Calculated properties

At the r²SCAN+rVV10 level, VGaZn2Li4S8 (C2, monoclinic) shows a calculated energy gap of 1.32 eV.
At the r²SCAN+U level, CrAlZnO4 (Imma, orthorhombic) shows a calculated energy gap of 3.52 eV.
According to r2SCAN meta-GGA, Mg2Cu2Li2PH4Br9 (P1, triclinic) has a calculated energy gap of 2.38 eV.
According to HSE06 hybrid DFT, SrMnSi (P4/nmm) has a calculated energy gap of 0.16 eV.
According to r²SCAN+U, Mn2MgO3 (P-3m1, trigonal) has a calculated energy gap of 2.61 eV.
As measured, GeSe2 (amorphous) has an optical gap of 2.24 eV (298 K, approximate). At the HSE06 hybrid DFT level, GeSe2 (P-3m1, trigonal) shows a calculated energy gap of 0.34 eV.
Experiment gives Nb3Se4 (P63/m) a band gap of 0 eV (Nb3Te4 type, a metal, no gap). According to r2SCAN meta-GGA, Nb3Se4 (P6_3/m, hexagonal) has a calculated energy gap of 0.00 eV.
According to HSE06 hybrid DFT, Mg2Li2O3 (R-3m, rhombohedral) has a calculated energy gap of 6.64 eV.
At the HSE06 hybrid DFT level, La2Pb4O7 (C2/m, monoclinic) shows a calculated energy gap of 2.84 eV.
At the HSE06 hybrid DFT level, ZnSBr2 (P2, monoclinic) shows a calculated energy gap of 3.84 eV.
According to HSE06 hybrid DFT, Mg4AlSbTe4 (I-4) has a calculated energy gap of 2.53 eV.
At the HSE06 hybrid DFT level, AlBPN (P3m1) shows a calculated energy gap of 2.05 eV.
At the HSE06 hybrid DFT level, HfLaSbO6 (P312, trigonal) shows a calculated energy gap of 5.20 eV.
In the lab, Ti5Li4O12 (alloy, Fd-3m) shows a band gap of 3.14 eV (film, 295 K, spectroscopic ellipsometry). According to HSE06 hybrid DFT, Ti5Li4O12 (Imma, orthorhombic) has a calculated energy gap of 4.31 eV.
According to HSE06 hybrid DFT, Mg5O4F2 (P-3m1, trigonal) has a calculated energy gap of 6.67 eV.
At the HSE06 hybrid DFT level, Ga8Sb3Se8 (P-3, trigonal) shows a calculated energy gap of 1.07 eV.
According to HSE06 hybrid DFT, Cd2TeS (I-42d, tetragonal) has a calculated energy gap of 1.59 eV.
At the r²SCAN+rVV10 level, TiPt2S6 (P-3m1, trigonal) shows a calculated energy gap of 0.27 eV.
At the HSE06 hybrid DFT level, Ba2Ti3O8 (Pmmn) shows a calculated energy gap of 3.86 eV.
Experimentally, Ga5Y3O12 (Ia-3d) has an optical gap of 5.93 eV (8 K, host exciton peak). According to r²SCANh, yttrium gallium garnet (Ga5Y3O12) has a calculated energy gap of 5.22 eV.
At the DD-r²SCANH with spin-orbit coupling level, TiZrZn2N4 (Pc, monoclinic) shows a calculated energy gap of 2.69 eV.
At the r2SCAN meta-GGA level, Zn2Tc5W7Si22 (P4/mmm, tetragonal) shows a calculated energy gap of 0.00 eV.
According to r²SCAN+rVV10, N2S3O2 (C2/c, monoclinic) has a calculated energy gap of 1.51 eV.
According to HSE06 hybrid DFT, ZrHf2O6 (P2_1/c, monoclinic) has a calculated energy gap of 5.44 eV.
As measured, Fe4YP12 (Im-3) has a band gap of 0 eV (filled skutterudite, a metal, no gap). At the r2SCAN meta-GGA level, filled skutterudite Fe4YP12 shows a calculated energy gap of 0.00 eV.
According to r2SCAN meta-GGA, LiPN2 (I-42d, tetragonal) has a calculated energy gap of 4.35 eV.
According to HSE06 hybrid DFT, Al4GaP5 (Cmc2_1, orthorhombic) has a calculated energy gap of 2.54 eV.
According to HSE06 hybrid DFT, InScBa2TeSe4 (Cmc2_1, orthorhombic) has a calculated energy gap of 1.40 eV.
When SnO2 (phase not stated) is measured, the band gap is 3.6 eV (bulk, approximate). At the HSE06 hybrid DFT level, SnO2 (Pbca, orthorhombic) shows a calculated energy gap of 3.06 eV.
According to an optimally tuned hybrid with spin-orbit coupling, Hf2Au3NaO6 (C2/m, monoclinic) has a calculated energy gap of 3.40 eV.
According to r²SCAN+U, VCsO2 (P2_12_12_1, orthorhombic) has a calculated energy gap of 1.26 eV.
According to r2SCAN meta-GGA, Hf6K2N3S6 (P-31m, trigonal) has a calculated energy gap of 0.00 eV.